Calculated properties

Q: What does DFT (r2SCAN) give for Hf3Y2CaTe3 [I4/mmm]?
A: The V/N is 26.9 Å3/atom.

Q: What does DFT (r2SCAN) give for Ba2(SO4)2·H2O [P31]?
A: The V/N is 14.4 Å3/atom.

Q: What does r2SCAN+rVV10 give for Cr14GaTe28 [P-3]?
A: The V/N is 26.0 Å3/atom.

Task: estimate the DFT (r2SCAN) result for BaAgS2O8 [C2/m].
Answer: V/N 15.1 Å3/atom

Q: What does r2SCANh give for Ta3IrLa2O12 [P-31m]?
A: The V/N is 13.9 Å3/atom.

Task: estimate the DFT (r2SCAN) result for Zr2ScRbO6 [P-31m].
Answer: V/N 18.4 Å3/atom

Q: What does r2SCAN+rVV10 give for IrSb2 [P21/c]?
A: The V/N is 22.1 Å3/atom.

Task: estimate the DFT (r2SCAN) result for ZnF2 [I-42d].
Answer: V/N 23.4 Å3/atom
When ZnF2 (P42/mnm) is measured, the volume is 11.56 Å³/atom (diffraction).

Q: What does DFT (r2SCAN) give for Ba3CuScZrO7 [P4/nmm]?
A: The V/N is 16.3 Å3/atom.

Task: estimate the r2SCAN+rVV10 result for GaCd3S4Cl [I-4].
Answer: V/N 24.7 Å3/atom

Task: estimate the r2SCAN+rVV10 result for Y2LiI3 [I4/mmm].
Answer: V/N 31.2 Å3/atom

Task: estimate the r2SCAN+rVV10 result for Rb3Al2H3F6 [P63/m].
Answer: V/N 21.6 Å3/atom